Ni₂NCl [P-4m2, no. 115] / PBE (remark: doubtful: it includes the strain energy of another functional's geometry) / ΔH_f: 0.15 eV per atom
ZrTiGe₂ [Pmma, no. 51], +2% biaxial strain in the (001) plane / PBEsol / DOS near E_F (about ±0.4 eV): 0.572 states/eV per atom / energy difference ΔE with respect to the unstrained lattice: 7.534 meV per atom / mean biaxial stress (tension positive): 3.147 GPa
Cr3PtN [Pm-3m] / PBE / DOS near E_F (about ±0.2 eV): 1.329 states/eV per atom / spin polarization near E_F: 5.91 % / maximum local spin moment: 0.430 Bohr magnetons
IrAgGa₆ [P-6m2, no. 187], at 2 GPa / PBEsol / ΔV/V: -2.101 %
InGaO₃ [R-3, no. 148], -1.5% uniaxial strain along [11-20] / PBE / energy difference ΔE with respect to the unstrained lattice: 1.695 meV per atom / stress along the uniaxial loading direction (positive for tension): -2.956 GPa
Ag [Fm-3m] / PET-OMat-S (machine-learned potential) / mean atomic volume: 17.9 Å³ per atom; vs lab value: volume = 16.87 Å³/atom (diffraction)
SnSi7 [Pm], -0.75% biaxial strain in the (100) plane / PBE / energy difference ΔE with respect to the unstrained lattice: 1.512 meV per atom / mean biaxial stress (tension positive): -1.482 GPa
MgZnO₂ [R-3m, no. 166] / HSE06@PBE / calculated E_gap: 4.17 eV; vs lab value: Mg0.5Zn0.5O (alloy): band gap = 4.5 eV (film)
Cs3MnO3 [P21/c] / PBE+U / mean atomic volume: 24.9 Å³ per atom
ZrTiS₂Se₂, isolated sheet, +0.5% uniaxial strain along a shortest lattice vector / PBEsol / energy difference ΔE with respect to the unstrained lattice: 0.055 meV per atom / uniaxial stress (tension positive): 0.306 N/m
Sn₃N₄ [I-43d, no. 220] / MACE-MPA-0 (machine-learned potential) / B_0: 111 GPa; vs lab value: Sn3N4 (γ, spinel, Fd-3m): bulk modulus = 149 GPa (equation of state)
W₂Se₃Te [P3m1, no. 156] / HSE06@PBE / calculated E_gap: 1.14 eV
TaIrS₄ [Pmn2₁, no. 31], +1.6% biaxial strain in the (001) plane, other dimensions held / PBE+D3(BJ) / energy difference ΔE with respect to the unstrained lattice: 6.461 meV per atom / mean biaxial stress (tension positive): 3.480 GPa
Ca₃H₂I₄ [I4/mmm, no. 139], at 3 GPa / r2SCAN / mean atomic volume: 33.7 Å³ per atom
Pb₄C₃Ge [Amm2, no. 38], +1% uniaxial strain along [001] / PBEsol / largest Ge–ligand distance in the first coordination shell: 2.607 Å / strain averaged over the two transverse directions: -0.330 %
CdHgSe₂ [R3m, no. 160], -3% biaxial strain in the (0001) plane / PBE+D3(BJ) / mean atomic volume: 28.2 Å³ per atom
SrHfO₃ [Imma, no. 74], +1% uniaxial strain along [100] / PBEsol / static k value: 34.8; vs lab value: unstrained SrHfO3 (Pnma): static permittivity = 31 (ceramic, at 1 MHz)
layered hexagonal AlN [P6₃/mmc, no. 194], -2.4% uniaxial strain along [0001] / GW (G0W0 from PBE) / calculated E_g^dir: 4.952 eV; vs lab value: AlN (F-43m): smallest direct gap = 5.93 eV (film, spectroscopic ellipsometry)
Ni₁₀Zn₃Si₃ [Amm2, no. 38] / PBEsol / largest Ni–ligand distance in the first coordination shell: 2.738 Å
CoPd₆Si [P4/mmm, no. 123] / PBEsol / DOS near E_F (about ±0.4 eV): 1.035 states/eV per atom / maximum local spin moment: 2.100 Bohr magnetons
Mg3N2O8 [P21/c], +2% uniaxial strain along [001], other dimensions held / PET-OMAD-S (machine-learned potential) / energy difference ΔE with respect to the unstrained lattice: 1.765 meV per atom / stress along the uniaxial loading direction (positive for tension): 2.647 GPa
AlAs, +1.6% biaxial strain in the (110) plane / r2SCAN / mean atomic volume: 23.4 Å³ per atom; vs lab value: unstrained AlAs (F-43m): volume = 22.67 Å³/atom (diffraction)
SrCaNi₅Zn₅ [Cmm2, no. 35] / LDA / ΔH_f: -0.24 eV per atom
Zr₂PdNi [P4/mmm, no. 123] / PBEsol (remark: without LO-TO splitting) / top zone-centre optical mode: 208 cm^-1